Computed values

r2SCAN+D3(BJ) gives AlAgSSe (space group R3m, #160) a ΔH_f of -0.67 eV atom⁻¹.

MACE-MPA-0 (machine-learned potential) predicts that HfFe5Sn2Ge2 (space group Cm) (remark: without LO-TO splitting) has a highest optical phonon frequency at Γ of 206 cm-1.

PW91 gives Ag2LaLi (space group P4/mmm, #123) (-1.6% uniaxial strain parallel to [110]) a calculated band gap of 0.00 eV.

RPBE predicts that AgMn (space group Pm-3m, #221) (remark: not the ground state) has an average volume per atom of 17.5 Å^3/atom.

LDA gives Al10CuPt4 (space group I4/mmm, #139) (+1.2% uniaxial strain parallel to [110]) an average DOS within approximately ±0.4 eV of the Fermi level of 0.367 states/eV per atom.

GGA-PBE gives Al5CuW2 (space group P4/mmm, #123) (-1.6% isotropic strain within the (110) plane) (remark: doubtful: the result may have an error that comes from the set-up or the analysis) a strain energy of 10.23 meV/atom.

LAK predicts that rock-salt europium(II) oxide has an average volume per atom of 16.8 Å^3/atom. In experiments on it, the volume is 17.01 Å³/atom (diffraction).

r²SCAN predicts that ordered PbZr0.5Ti0.5O3 (space group Pmm2, #25) (+1% equibiaxial strain in (001), other strain components zero) (remark: doubtful) has a CBM effective mass of 1.19 m_e.

PBE+D3(BJ) predicts that α-stannous oxide (uniaxial [001] strain of +2.4%, laterally clamped) (remark: doubtful: the gap is so narrow that the bands may be crossed or inverted) has a calculated band gap of 0.09 eV. As measured, unstrained SnO (P4/nmm) has a band gap of 0.7 eV.

revTPSS gives Sn2Ag2Ni3Pd (space group Pm, #6) an average DOS within approximately ±0.2 eV of the Fermi level of 0.590 states/eV per atom.

WC gives barium acetylide (space group R-3m, #166) a relative energy E_rel (reference: I4/mmm structure) of 20.94 meV/atom.

PBE+D3(BJ) predicts that ZnBeSeTe (space group Pmm2, #25) has a d_max from Se to its first coordination shell of 2.431 Å.

GGA-PBEsol predicts that Mn2Nb2TaSc (space group Imm2, #44) (at a pressure of 5 GPa) has an a-axis length of 5.059 Å, a b lattice parameter of 5.348 Å, a c of 6.859 Å, a crystal density of 9.336 g/cm^3, a mean NN distance of 2.605 Å and a shortest center-to-vertex distance in the Ta coordination polyhedron of 2.774 Å.

GGA-PBE gives a sheet of PbBrI (remark: doubtful) an ionization potential (IP) of 6.87 eV.

GGA-PBEsol predicts that Mg4SnGeSi2N8 (space group P1) has a d_max from N to its first coordination shell of 2.114 Å.

GGA-PBEsol predicts that In2Sn3O6 (space group I4/mmm, #139) has a minimum optical phonon frequency ω_min at the Γ point (imaginary modes negative) of -160.9 cm-1.

GGA-PBEsol predicts that PtCo3Rh (space group R3m, #160) (-0.8% isotropic strain within the (0001) plane) has a net magnetic moment μ of 1.15 μB per atom.

r²SCAN gives Fe2Se3O9 (space group P63/m, #176) (+1.5% uniaxial strain parallel to [0001]) (remark: not the ground state) a calculated band gap of 1.26 eV.

GGA-PBEsol gives WMoTe4 (space group P-3m1) (+1.6% biaxial strain in the (0001) plane) a calculated min. direct gap of 0.792 eV.

PBE+SOC gives palladium an average DOS within approximately ±0.2 eV of the Fermi level of 2.170 states/eV per atom and a ⟨v_F⟩ of 2.714 10⁵ m/s.

GGA-PBE predicts that SiGe (space group P3m1) (at 1 GPa) has an average volume per atom of 21.8 Å^3/atom.

GGA-PBEsol gives a sheet of ordered Cd0.5Zn0.5Br2 an electron affinity χ of 3.64 eV.

SevenNet-0 (machine-learned potential) predicts that BiSn2Cu7Ag2 (space group P3m1, #156) has a ΔH_f of 0.11 eV atom⁻¹.

WC predicts that zinc-blende gallium(III) nitride (at a pressure of 3 GPa) has an average volume per atom of 11.2 Å^3/atom. As measured, GaN (P63mc) at ambient pressure has a volume of 11.52 Å³/atom (diffraction).

SCAN predicts that B2 GaRu has an average DOS within approximately ±0.2 eV of the Fermi level of 0.815 states/eV per atom and a ⟨v_F⟩ of 5.180 10⁵ m/s.

HSE06 gives TiSnPb2O6 (space group Pmm2, #25) ([100], [001] shear strain component = +4.5%) a calculated min. direct gap of 3.098 eV.

PW91 gives TaTi3Si4 (space group Pmmm, #47) an average DOS within approximately ±0.2 eV of the Fermi level of 0.618 states/eV per atom.

GGA-PBEsol gives SnGe3Si2N8 (space group Pm) (-1.5% uniaxial strain along [100]) an a-axis length of 7.789 Å, a b lattice parameter of 3.077 Å, a c of 8.043 Å, a crystal density of 4.935 g/cm^3, a mean NN distance of 1.797 Å and a shortest center-to-vertex distance in the Si coordination polyhedron of 1.705 Å.

GGA-PBE gives ordered Sn0.2Ge0.8 (space group I-4m2, #119) ([100], [001] shear strain component = +1.5%) a mean NN distance of 2.557 Å, a shortest center-to-vertex distance in the Ge coordination polyhedron of 2.518 Å and a d_max from Ge to its first coordination shell of 2.660 Å.

PET-MAD-S 1.6 (machine-learned potential) predicts that Al4PbCaSe8 (space group P422, #89) has an average volume per atom of 25.9 Å^3/atom.

PET-MAD-S 1.6 (machine-learned potential) predicts that Zr2SiN4 (space group I-42d, #122) has a ΔH_f of -1.58 eV atom⁻¹.

WC gives YInN2 (space group R-3m) (on the lattice of ScInN2) a calculated min. direct gap of 1.069 eV.